Computed values

We ran PBEsol on the (0 0 1) surface of MgAgF4 in P2_1/c, No. 14 (10.8 Å slab) and found that its N(E) within ~0.2 eV of EF is 0.633 states/eV per atom.

We ran r2SCAN+SOC on NbW in P4/nmm, No. 129 and found that its N(E) within ~0.2 eV of EF is 0.618 states/eV per atom.

We ran sX-LDA on the (1 0 0) surface of RbSrCl2Br in P4/mbm, No. 127 (11.4 Å slab) and found that its computed bandgap is 5.08 eV.

We ran PBEsol on Ba4Na4SeS3F4 in I4mm, No. 107 and found that its formation energy referenced to the P4/nmm phases of BaNaSeF and BaNaSF is 2.301 meV per atom and its mh* (harmonic average over directions) is 1.053 m_0.

When ordered Na1.5Li0.5CO3 in P-6m2, No. 187 is calculated with HSE06, the computed bandgap is 4.87 eV.

We ran PBEsol on Ti6CBi2 in I4/mmm, No. 139 and found that its V/N is 16.4 Å³/atom.

We ran r2SCAN+D3(BJ)+SOC on the (1 1 0) surface of ScHfN2 in P4/mmm, No. 123 (9.0 Å slab) and found that its N(E) within ~0.2 eV of EF is 0.184 states/eV per atom.

When La substituting for Sc in ScSb3S6 in P21/m (1 in 4) is calculated with PET-OMat-S+D3(BJ) (machine-learned potential), the substitution energy E_sub is -0.93 eV.

We ran MS-B86bl on the (0 1 0) surface of RhCoCuAl3 in Amm2, No. 38 (8.3 Å slab) and found that its electron work function is 4.68 eV.

We ran r2SCAN on NbRuPt2 in P4/mmm, No. 123 and found that its N(E) within ~0.4 eV of EF is 0.556 states/eV per atom.

We ran PBEsol on a vanadium atom occupying a Mo lattice site in MoNi5 in F-43m, No. 216 (doped with 25% vanadium) and found that its N(E) within ~0.4 eV of EF is 0.997 states/eV per atom.

When the (110) surface of Nb8Ge in Fmmm (8.3 Å film) is calculated with PBEsol, the surface energy σ is 2.40 J m⁻².

We ran r2SCAN on Y3Pt in Pnma, No. 62 and found that its lattice parameter a is 7.038 Å, its b is 9.727 Å, its cell length c is 6.529 Å, its mass per unit volume is 6.863 g cm⁻³, its average nearest-neighbor distance is 2.826 Å and its shortest interatomic contact is 2.795 Å. Experimentally, it has a = 7.101, b = 9.584, c = 6.454 Å (powder X-ray diffraction, on the paper's own axes).

When the (11-20) surface of Mo2AlC in R3m, No. 160 (7.5 Å slab) is calculated with PBEsol, the electron work function is 4.08 eV.

When MgSc2B6 in P6/mmm, No. 191 is calculated with PET-MAD-S 1.6 (machine-learned potential), the ΔHf is -0.69 eV/atom.

We ran HSE06 on H substituting for O (site 1 of 2) in NaBaBO3 in C2/m (1 in 24) and found that its lattice parameter a is 9.564 Å, its b is 5.549 Å, its cell length c is 6.253 Å, its mean nearest-neighbor distance dNN of the dopant site is 1.348 Å and its change in average atomic volume is 0.758 %.